compound; space group; case; method; result; lab value
Cr3Si4; I4/mmm; -; r2SCAN; phonon-limited resistivity along the most conductive direction at 300 K 24.60 μΩ cm; -
ZnNiO2 (110) surface; P4/mmm; -; r2SCAN+U; IP 4.94 eV; -
WTe3O9; P1; -; r2SCAN+rVV10; E_form -1.46 eV atom⁻¹; -
BaLaY3Si3O13 (0001) surface; P-3; -; r2SCAN; IP 5.16 eV; -
GeSiAs2; Cm; -; r2SCAN; optical dielectric constant 4.89; -
α-Li2IrO3; C2/m; -; r2SCAN+rVV10; calculated minimum direct band gap 0.50 eV; band gap 0.34 eV (optical conductivity onset)
KTaMoO6; P3; -; r2SCAN; "modulus of elasticity in shear 24 GPa; Young's modulus 63 GPa"; -
CaPt2Be2; I4/mmm; -; r2SCAN; average volume per atom 15.6 Å³/atom; -
Cs2AlTiO3N; R3; -; r2SCAN; net spin moment 0.00 μB per atom; -
PtHgZn; I4mm; -; r2SCAN+rVV10; "ω_p,a 6.31 eV; b-axis plasma energy ħω_p 6.31 eV; c-axis plasma frequency 7.72 eV; maximum directional plasma frequency ω_p,max 7.72 eV"; -
Bi2Nb3Te5; I-43m; temperature: 300; Boltzmann equation in r2SCAN+rVV10; "average κ_L at 300 K (BTE, r2SCAN) 7.04 W/mK; κ_lat along the lowest-conductivity axis (T = 300 K, BTE, r²SCAN) 7.04 W/mK; r2SCAN Boltzmann-transport lattice thermal conductivity anisotropy (highest/lowest direction) at 300 K 1.00; mean fractional phonon linewidth at T = 300 K from r²SCAN Boltzmann transport calculations 0.57 %; coherence fraction κ_C/(κ_P + κ_C) at 300 K from r2SCAN BTE calculations 2.25 %"; -
KNaAl2Bi2Sb6; Pmn2_1; temperature: 600, bands: hse06, carriers: electrons, doping: 19; perturbation theory (r2SCAN); electronic contribution to the dielectric constant as entered in AMSET 13.5; -